| Compound | Space group | System | Theory | Volume [Å³/atom] | lab value |
|---|---|---|---|---|---|
| monoclinic YbOsIrB2 | C2/c, #15 | - | DFT-r2SCAN | 14.5 | - |
| perovskite EuNiO3 | Pnma, #62 | - | DFT-PBE | 11.0 | - |
| rhombohedral RbLuF4 | R-3m, #166 | - | DFT-r2SCAN | 16.5 | - |
| rhombohedral Co3V3O8 | R-3m, #166 | - | DFT-r2SCAN | 10.3 | - |
| trigonal RbNi2AlO6 | P-31m, #162 | spin-unpolarized | r2SCAN+rVV10 | 13.4 | - |
| cubic Tl2CuCrBr6 | Fm-3m, #225 | - | r2SCAN+U | 27.5 | - |
| monoclinic NaCuMn3Se4 | Cm, #8 | - | DFT-r2SCAN | 24.0 | - |
| cubic Nb2Ni21B6 | Fm-3m, #225 | - | DFT-r2SCAN | 9.8 | - |
| cubic perovskite AgNbO3 | - | - | r2SCANh | 12.3 | AgNbO3 (Pbcm): volume 12.15 Å³/atom (292 K, diffraction) |
| Cs2SrMgF6 | Fm-3m | - | DFT-PBE | 18.3 | - |
| tetragonal CuCO2F | I-42m, #121 | - | r2SCAN+D4 | 13.8 | - |
| tetragonal Tl3PbBr5 | - | - | r2SCAN+rVV10 | 32.2 | volume 34.10 Å³/atom (diffraction) |
| tetragonal Ni6SnSe2 | I4mm, #107 | - | DFT-r2SCAN | 13.9 | - |
| Mn2Rh4PtAlB2 | P2/m | - | DFT-r2SCAN | 12.6 | - |
| nickeline (NiAs) | P6_3/mmc, #194 | - | r2SCAN+rVV10 | 13.9 | volume 14.07 Å³/atom (diffraction) |
| monoclinic HfRh2B2 | Cc, #9 | - | DFT-r2SCAN | 11.8 | - |
| orthorhombic CsSrF3 | Pnma, #62 | - | DFT-r2SCAN | 21.4 | - |
| monoclinic Na2C2O5 | P2_1, #4 | - | DFT-PBEsol | 11.8 | - |
| NaVF3 | Pnma | - | r2SCAN+U+rVV10 | 12.0 | - |
| orthorhombic Co2AsO6 | Pnn2, #34 | - | r2SCAN+U | 9.1 | - |
| TaMo2Si6 | I4/mmm | - | DFT-r2SCAN | 13.7 | - |
| tetragonal Cs3IrO5 | I4/mcm, #140 | - | DFT-r2SCAN | 23.5 | - |
| tetragonal Nb2CoB2H | P4/mbm, #127 | - | DFT-r2SCAN | 9.6 | - |
| orthorhombic VF3 | Imma, #74 | - | r2SCAN+U+rVV10 | 13.0 | VF3 (R-3c): volume 12.95 Å³/atom (diffraction) |
| hexagonal W7Os3B2C6 | P-6m2, #187 | - | DFT-r2SCAN | 10.9 | - |
| triclinic H3Br4O2Cl | P1, #1 | - | HSE06+D3 | 23.5 | - |
| orthorhombic NaMg2MnTe4 | Pmn2_1, #31 | - | DFT-PBE | 35.2 | - |
| orthorhombic Ba4In2Ti2O11 | Amm2, #38 | - | DFT-HSE06 | 15.2 | - |
| tetragonal Ce2Ti3O9 | P4/mmm, #123 | - | r2SCAN+U | 12.5 | - |
| tetragonal ordered Ba0.2Sr0.8O | I4/m, #87 | - | HSEsol | 17.4 | - |
| B2 TmIn | - | - | DFT-r2SCAN | 25.2 | volume 26.14 Å³/atom (diffraction) |
| orthorhombic ScTeI | Pmmn, #59 | - | r2SCAN+rVV10 | 33.6 | - |